Hf₂N₂Se (Immm), constrained to the Hf₂N₂S lattice / TASK / computed minimum direct energy gap 2.824 eV
ordered Ga₀.₈Al₀.₂Sb (Imm2), shear strain of +6.75% between the [001] and [010] directions / MN15-L / computed minimum direct energy gap 0.759 eV; vs measured: Ga0.8Al0.2Sb (alloy, F-43m): band gap 0.94 eV (300 K, cast ingot, p-type 8.6e17 to 2.8e18 cm-3, optical)
BaCaHf2O6 (Imm2) / r²SCAN+D3(BJ)-ATM / computed minimum direct energy gap 4.663 eV
Al₂ScN₃ (I4̄m2), uniaxially strained by -0.75% along [100] / HSE / computed minimum direct energy gap 3.598 eV
Sc₆TeO₁₂ (R3̄) / HSE / computed minimum direct energy gap 5.409 eV
ordered Rb₀.₅K₀.₅LiSe (P4mm), biaxial ε_∥ = -3%, (110) plane / PBEsol+D3(BJ) / computed minimum direct energy gap 2.997 eV
Sr3V2O8 (R-3m) / optB88-vdW / computed minimum direct energy gap 3.855 eV; vs measured: optical gap 3.75 eV (powder, diffuse reflectance edge)
HgAcO₆I (P312), biaxial ε_∥ = -3%, (0001) plane / SCAN+rVV10 / computed minimum direct energy gap 2.072 eV
Cd3PBrI2 (Pm) / DSH / computed minimum direct energy gap 2.877 eV
BiAlSe₃ (C2/m) / HSE06+D3(BJ) / computed minimum direct energy gap 1.717 eV
ZrSiO₄ (F4̄3m) / DFT-LDA / computed minimum direct energy gap 4.847 eV
SnZnAgNaS₄ (I4̄) / DD-r²SCANH+SOC / computed minimum direct energy gap 2.499 eV
IrAsTe (Pca2₁) / r²SCAN0 / computed minimum direct energy gap 2.692 eV
CdCu₂SiS₂Se₂ (Fmm2), at 2 GPa / DFT-LDA / computed minimum direct energy gap 0.881 eV
pyrite-type MgO₂, biaxial ε_∥ = -1.5%, (001) plane / RS-DDH / computed minimum direct energy gap 8.366 eV; vs measured: MgO2 (Pa-3): optical gap 4.41 eV (nanostructure, UV-Vis absorption)
RuInAgH₆ (P312), constrained to the KInRuH₆ lattice / HSE (remark: doubtful: this method may have relaxed the cell to another structure than the given one) / computed minimum direct energy gap 1.942 eV
ordered Ga₀.₁₂₅Al₀.₈₇₅N (Cmmm) / mBJ / computed minimum direct energy gap 5.138 eV
ordered GeS₀.₂Se₀.₂Te₀.₆ (Cm), biaxial ε_∥ = +1%, (001) plane / GGA-PBEsol / computed minimum direct energy gap 0.444 eV
AgAlSiS4 (I-4), -0.5% biaxial strain in the (001) plane / HSE / computed minimum direct energy gap 4.253 eV
NiAs-type MgO (P63/mmc) / TASK / computed minimum direct energy gap 6.970 eV; vs measured: MgO (Fm-3m): band gap 7.8 eV (direct)
Rb4SSe (R-3m) / BLYP+D3 / computed minimum direct energy gap 2.188 eV
ScAlN2 (Pmc21), -0.75% uniaxial strain along [010] / GGA-PBEsol / computed minimum direct energy gap 2.327 eV
Hf₂Na₂O₅ (C2/m) / HSE / computed minimum direct energy gap 5.076 eV
In₂Si₂S₃O₃ (P1) / GGA-PBEsol / computed minimum direct energy gap 1.772 eV
PtLaI (P3̄m1) / M06-SX / computed minimum direct energy gap 1.517 eV
rock-salt MgSe (Fm-3m), -3% biaxial strain in the (001) plane / HSE / computed minimum direct energy gap 3.720 eV; vs measured: unstrained MgSe (zincblende, F-43m): band gap 4.0 eV
MgBe2SeS2 (Cc), -2.4% uniaxial strain along [001] / r²SCAN / computed minimum direct energy gap 3.447 eV
CdSnSSe (R-3m) / HSE / computed minimum direct energy gap 1.011 eV / m_h* (harmonic average over directions) 0.416 m₀
Al₃N₂P (P3m1), shear strain of +3% between the [0001] and [112̄0] directions / HISS (remark: doubtful) / computed minimum direct energy gap 0.392 eV
C₃BrN (P2₁/m), constrained to the C₃ClN lattice / rVV10 (remark: doubtful: it relaxed to a cell whose proportions differ from the given one's by over 8%) / computed minimum direct energy gap 3.201 eV
TaScSr₂O₆ (P4/mmm), constrained to the Ba₂ScTaO₆ lattice / HSEsol / computed minimum direct energy gap 4.536 eV
ordered In₀.₂Ga₀.₈P (R3m) / optB88-vdW / computed minimum direct energy gap 1.015 eV